Calculated properties

Compound; Symmetry; Method; Remark; Result; experiment
Fe2CoPd; Pmma, No. 51; EAM (force field); doubtful: it relaxed to a cell whose proportions differ from the given one's by over 8%; "G_VRH 56.44 GPa; E_Hill 153.2 GPa; maximum zone-centre phonon frequency ω_max of the modelled cell 302.0 cm^-1; VRH Poisson's ratio 0.357; polycrystalline P-wave velocity 5.194 km s⁻¹; polycrystalline transverse sound velocity 2.448 km s⁻¹"; -
Ti2As2O; Cmcm, No. 63; MACE-MPA-0 (machine-learned potential); -; "G_VRH 14.91 GPa; E_Hill 39.49 GPa; maximum zone-centre phonon frequency ω_max of the modelled cell 504.8 cm^-1; VRH Poisson's ratio 0.324; polycrystalline P-wave velocity 3.977 km s⁻¹; polycrystalline transverse sound velocity 2.030 km s⁻¹"; -
zinc-blende SiC; -; GGA-PBE; -; "G_VRH 191.6 GPa; E_Hill 442.3 GPa; VRH Poisson's ratio 0.154; polycrystalline P-wave velocity 12.13 km s⁻¹; polycrystalline transverse sound velocity 7.756 km s⁻¹; Debye temperature ΘD from the average sound velocity 1160 K"; "shear modulus 192 GPa (zinc blende (3C, beta), quoted earlier experiment), Young's modulus 450 GPa (polycrystal, CVD, average of commercial grades), Poisson's ratio 0.21 (beta, polycrystal, 298 K, CVD), longitudinal speed of sound 11.2 km/s (cubic), Debye temperature 1200 K (3C); SiC (phase not stated): transverse speed of sound 7.27 km/s (approximate)"
InPbTe2; R-3m, No. 166; PET-OMAD-S (machine-learned potential); -; "G_VRH 17.89 GPa; E_Hill 47.23 GPa; elastic tensor component C11 62.44 GPa; elastic tensor component C12 29.28 GPa; elastic tensor component C13 37.11 GPa; elastic tensor component C33 62.62 GPa"; -
In2Ga3AlP6; Cm, No. 8; MACE-MPA-0 (machine-learned potential); -; "G_VRH 36.84 GPa; E_Hill 95.18 GPa"; -
ordered AlAs0.125P0.875; P3m1, No. 156; SevenNet-l3i5 (machine-learned potential); -; "G_VRH 39.65 GPa; E_Hill 102.7 GPa; maximum zone-centre phonon frequency ω_max of the modelled cell 404.7 cm^-1; enthalpy of mixing ΔH_mix from the P63mc end members AlAs and AlP -0.045 meV per atom; VRH Poisson's ratio 0.295; empirically estimated Vickers hardness 5.988 GPa"; -
W3Pd3SiGe2; P-6; PET-OMat-S (machine-learned potential); -; "G_VRH 71.94 GPa; E_Hill 191.8 GPa; maximum zone-centre phonon frequency ω_max of the modelled cell 376.9 cm^-1"; -
W2MoSi6; Fmmm, No. 69; MACE-MPA-0 (machine-learned potential); -; "G_VRH 192.5 GPa; E_Hill 472.2 GPa"; -